First-principles data

Task: estimate the GW (G0W0@PBE) result for ordered Ge0.25Si0.75 (space group R3m).
Answer: calculated band gap 1.07 eV

Task: estimate the DFT-PBE result for In2Ga3AlN6 (space group P3m1) (+0.8% (11-20) biaxial strain).
Answer: strain normal to the (11-20) plane -0.529 %

Q: What does DFT-r2SCAN give for AlPO4 (space group I-4)?
A: The shear modulus (Hill average) is 23.02 GPa, the Young's modulus (Hill average) is 50.73 GPa, the elastic constant C11 is 68.72 GPa, the elastic constant C12 is -28.41 GPa and the elastic constant C13 is 14.65 GPa.
Experimentally, AlPO4 (berlinite, P3121) has a shear modulus of 33 GPa (298 K, isotropic average, constant electric field).

Task: estimate the DFT-PBE result for Sc3Ni4Ge4 (space group Immm).
Answer: lattice constant a 3.913 Å, lattice constant b 6.623 Å and lattice constant c 12.93 Å

Task: estimate the DFT-PBE result for Li2SrSnS4 (space group I-42m) (uniaxially strained by +1.2% along [100]).
Answer: volume 22.8 Å³/atom
When unstrained Li2SrSnS4 (I-42m) is measured, the volume is 21.94 Å³/atom (296 K, diffraction).

Task: estimate the MACE-MPA-0 (machine-learned potential) result for ZrSn2GeSi2N8 (space group Pm) (uniaxial ε_[001] = -4.5%, ε⊥ = 0).
Answer: energy relative to the unstrained cell 12.19 meV/atom and uniaxial stress, positive in tension -4.454 GPa

Q: What does DFT-PBE give for rock salt ZrC?
A: The density of states within about 0.2 eV of the Fermi level is 0.154 states/eV per atom, the mean Fermi velocity is 5.605 10⁵ m/s, the shear modulus (Hill average) is 163.5 GPa, the Young's modulus (Hill average) is 394.1 GPa, the elastic constant C11 is 462.2 GPa and the elastic constant C12 is 103.3 GPa.
In the lab, it shows a shear modulus of 172 GPa (single crystal, 298 K, carbon-deficient, C/Zr 0.89-0.94), a Young's modulus of 380 GPa (face-centred cubic, 293 K), a C11 of 472 GPa (cubic, single crystal, 298 K) and a C12 of 98.7 GPa (rock salt, single crystal).

Task: estimate the DFT-PBEsol result for NaBi2 (space group Fd-3m).
Answer: volume 33.5 Å³/atom

Task: estimate the SevenNet-l3i5 (machine-learned potential) result for MoFe2Al (space group I4/mmm) (-4.5% (001) biaxial strain).
Answer: volume 12.5 Å³/atom

Q: What does DFT-PBE give for Be5ZnO6 (space group Cm) (-1% biaxial strain in the (001) plane)?
A: The energy relative to the unstrained cell is 2.255 meV/atom and the mean in-plane stress, positive in tension is -4.351 GPa.

Task: estimate the mBJ result for MgIr2O4 (space group Fd-3m) (+1% (001) biaxial strain) (remark: doubtful).
Answer: mean electron mass 0.76 m_e

Task: estimate the MACE-MPA-0 (machine-learned potential) result for Tm4MgHgS8 (space group F-43m).
Answer: shear modulus (Hill average) 20.04 GPa, Young's modulus (Hill average) 54.31 GPa, elastic constant C11 78.83 GPa, elastic constant C12 54.45 GPa and elastic constant C44 27.95 GPa